First-principles data

Si13C in Imm2 was studied in hybrid DFT (HSE06), where its calculated width of the largest electronic gap close to EF equals 0.427 eV and its calculated gap between the highest occupied and lowest unoccupied levels equals 0.427 eV.
Within hybrid DFT (HSE06), the point defect v_S (q = 0) (site 3 of 6) in ZnCd2S3 in Cm (36-atom supercell) is found to have a calculated width of the largest electronic gap close to EF of 2.265 eV and a calculated gap between the highest occupied and lowest unoccupied levels of 2.265 eV.
The point defect Mo_Zn in ZnN6 in C2 (x_Mo = 12.5%) was studied in DFT (LDA) (remark: doubtful), where its calculated width of the largest electronic gap close to EF equals 0.867 eV.
Within hybrid DFT (HSE06), chalcopyrite AlCuSe2 in I-42d is found to have a calculated width of the largest electronic gap close to EF of 2.278 eV and a calculated gap between the highest occupied and lowest unoccupied levels of 2.278 eV. Experiment gives it a band gap of 2.67 eV (chalcopyrite, 298 K).
Within WC, ZnCa5O6 in C2/m is found to have a calculated width of the largest electronic gap close to EF of 3.494 eV and a calculated gap between the highest occupied and lowest unoccupied levels of 3.494 eV.
The point defect La_Na (q = 0) (site 1 of 2) in LaNa2SbTe4 in P2/m (32-atom supercell) was studied in PBEsol+D3(BJ), where its calculated width of the largest electronic gap close to EF equals 1.114 eV and its calculated gap between the highest occupied and lowest unoccupied levels equals 0.000 eV.
Within r2SCANh, a neutral S vacancy (site 4 of 5) in MgZn5S5Se in R3m (36-atom cell) is found to have a calculated width of the largest electronic gap close to EF of 2.628 eV and a calculated gap between the highest occupied and lowest unoccupied levels of 2.628 eV.
The point defect Ca_Mg (site 3 of 3) in Zn5Mg3O8 in R3m (1/9 substitution) was studied in TPSSh, where its calculated width of the largest electronic gap close to EF equals 2.100 eV and its calculated gap between the highest occupied and lowest unoccupied levels equals 2.100 eV.
TaCoGe in F-43m was studied in evGW0@PBEsol, where its calculated width of the largest electronic gap close to EF equals 1.350 eV and its calculated gap between the highest occupied and lowest unoccupied levels equals 1.350 eV.
Within hybrid DFT (HSE06), Zn2HgS3 in Pmm2 is found to have a calculated width of the largest electronic gap close to EF of 1.933 eV and a calculated gap between the highest occupied and lowest unoccupied levels of 1.933 eV.
Within DD-RSH-CAM, the point defect Cl_S (site 2 of 2) in orthorhombic GaAgS2 (1/16 substitution) is found to have a calculated width of the largest electronic gap close to EF of 1.575 eV, a calculated gap between the highest occupied and lowest unoccupied levels of 0.739 eV, a total spin magnetic moment of the cell of 1 Bohr magnetons and a max. atomic spin moment ms of 0.255 Bohr magnetons. In experiments on GaAgS2 (Pna21), the band gap is 2.7 eV (nanostructure, 295 K, optical absorption).
Within hybrid DFT (HSE06), a neutral S interstitial in LaAuS2 in Pbcm (32-atom cell) is found to have a calculated width of the largest electronic gap close to EF of 1.995 eV and a calculated gap between the highest occupied and lowest unoccupied levels of 1.995 eV.
The point defect Te_S in Ag2Ba2S2Se in P-1 (1/10 substitution) was studied in M08-SO, where its calculated width of the largest electronic gap close to EF equals 3.761 eV and its calculated gap between the highest occupied and lowest unoccupied levels equals 3.761 eV.
Within hybrid DFT (HSE06), Cu2MnGeSe4 in Pmn21 is found to have a calculated width of the largest electronic gap close to EF of 1.070 eV, a calculated gap between the highest occupied and lowest unoccupied levels of 1.070 eV and a max. atomic spin moment ms of 4.506 Bohr magnetons. As measured, Cu2MnGeSe4 (Pmn21) has a band gap of 1.48 eV.
RbSb in P2_1/c was studied in DFT (LDA), where its calculated width of the largest electronic gap close to EF equals 0.559 eV and its calculated gap between the highest occupied and lowest unoccupied levels equals 0.559 eV. In experiments on RbSb (phase not stated), the band gap is 0.88 eV.
The point defect Mg_Zn (site 2 of 2) in willemite (Zn2SiO4) (1/12 substitution) was studied in hybrid DFT (HSE06), where its calculated width of the largest electronic gap close to EF equals 4.921 eV and its calculated gap between the highest occupied and lowest unoccupied levels equals 4.921 eV. Measurements on undoped Zn2SiO4 (willemite, R-3) find a band gap of 5.4 eV.